MoCd₆ (space group Fm-3m) / vdW-DF / largest spin moment on one atom 0.115 μB
LuFe₆Ga₆ (space group Immm) / PBE / largest spin moment on one atom 1.950 μB
NaRhVO₄ (space group Pnma) / r2SCAN / largest spin moment on one atom 1.250 μB
CuAlCr4S8 (space group F-43m), at 3 GPa / TASK / largest spin moment on one atom 3.040 μB; vs measured: CuAlCr4S8 (F-43m) at ambient pressure: ordered moment = 2.2 μB (for Cr, 2 K, powder neutron diffraction)
CrCl₃, sheet / r2SCAN / largest spin moment on one atom 2.960 μB
LiCuMnF₆ (space group P4₂nm) / r2SCAN / largest spin moment on one atom 3.770 μB
BaFe₂S₄ (space group P6₃22) / PBEsol / largest spin moment on one atom 2.701 μB
SbFeO₂F₂ (space group C2/c), -1% biaxial strain parallel to (100) / LDA / largest spin moment on one atom 4.108 μB